Computed values

PBEsol gives BaPbHf2O6 [#123] (-1.6% biaxial strain parallel to (001)) an electron band mass of 0.77 mₑ. MS2 predicts that Nb3Sn [Pm-3m] (remark: doubtful) has a mean magnitude of the group velocity on the Fermi surface of 3.030 10⁵ m/s. PBE gives Al7P2As5 [#160] (-1% biaxial strain parallel to (0001)) a length of lattice vector a of 3.968 Å, a c lattice constant of 69.04 Å, a D_calc of 3.310 g cm⁻³, a mean nearest-neighbour distance of 2.426 Å, a distance from phosphorus to the closest atom in its first coordination shell of 2.386 Å and a distance from phosphorus to the furthest atom in its first coordination sphere of 2.413 Å. PBE predicts that Ca5Ni14B10 [#69] has a ΔH_f of -0.33 eV/atom. rev-vdW-DF2 predicts that h-BN [P63/mmc] (-3% biaxial strain in the (0001) plane) has a strain component in the direction normal to (0001) of -0.518 %. r2SCAN predicts that ZnCdO2 [#123] (+1.2% biaxial strain parallel to (100)) has a c lattice constant of 4.569 Å, a D_calc of 7.436 g cm⁻³, a mean nearest-neighbour distance of 2.265 Å, a distance from cadmium to the closest atom in its first coordination shell of 2.265 Å, a distance from cadmium to the furthest atom in its first coordination sphere of 2.285 Å and a strain component in the direction normal to (100) of -1.145 %. PET-OMat-S (machine-learned potential) gives MnCoPtNi5 [#47] (-0.5% biaxial strain parallel to (001)) an atomic volume of 11.7 Å3/atom. rSCAN predicts that a sheet of CrPS4 has a maximum site-projected spin moment of 2.734 μB. PBE gives a two-dimensional crystal of GdYBr6 (both in-plane lattice constants changed by -1%) a mean nearest-neighbour distance of 2.814 Å, a height difference Δz between the highest and lowest atoms of 3.256 Å, a distance from bromine to the closest atom in its first coordination shell of 2.810 Å and a distance from bromine to the furthest atom in its first coordination sphere of 2.842 Å. vdW-DF2 gives BaSrTiRuO6 [#99] (remark: doubtful) a magnetic moment of 0.04 Bohr magnetons per atom. revPBE predicts that perovskite SrCoO3 has an electronic density of states near the Fermi level (within about 0.2 eV) of 0.667 states/eV per atom, a DOS spin polarization near E_F of -74.75 % and a maximum site-projected spin moment of 1.874 μB. Experimentally, it has an ordered moment of 2.5 μB (cubic perovskite, single crystal, for Co, high-pressure synthesis). HSE06@PBE gives InLu3O6 [#6] a calculated band gap E_g of 3.99 eV. PET-OMat-S (machine-learned potential) predicts that TaNbN2 [#187] has a lowest zone-centre optic mode frequency (negative when imaginary) of 158.8 cm-1. PBEsol gives BaPbO3 [#74] an atomic volume of 15.7 Å3/atom. Experiment gives it a volume of 15.44 Å³/atom (diffraction). PBE+D3(BJ) predicts that W3MoSe6Te2 [#156] has a ΔH_f of -0.44 eV/atom. PBEsol gives wurtzite InN [#186] (biaxially strained by -3.6% in the (11-20) plane, cell otherwise fixed) a lowest zone-centre optic mode frequency (negative when imaginary) of 75.99 cm-1. HSEsol predicts that YInGa2N4 [#8] has a calculated band gap E_g of 1.52 eV. PET-OMat-S (machine-learned potential) predicts that LaGaAs [#119] (-1% biaxial strain parallel to (100)) has an atomic volume of 24.0 Å3/atom. PBE predicts that Ti2Ag [#139] (at 1.5 gigapascals) has a mean magnitude of the group velocity on the Fermi surface of 3.274 10⁵ m/s. PET-MAD-S 1.6 (machine-learned potential) gives SnSi3 [#42] (remark: without LO-TO splitting) an ω_max(Γ) of 463 cm-1. PBE+D3(BJ) gives Bi2SbS3 [#164] (at 1 gigapascals) (remark: doubtful) a density of states at the Fermi level of 0.508 states/eV per atom. r2SCAN gives a two-dimensional crystal of HfZrN2Br2 (+1.5% in-plane uniaxial strain perpendicular to the shortest lattice vector) an electron band mass of 0.57 mₑ. PET-OMat-S (machine-learned potential) gives PtPdSi2 [#26] (+1% biaxial strain parallel to (001)) an atomic volume of 15.3 Å3/atom. r2SCAN gives monoclinic HfO2 [#14] a ΔH_f of -3.80 eV/atom. Experimentally, it has a formation enthalpy of -1144.7 kJ/mol (monoclinic, 298 K).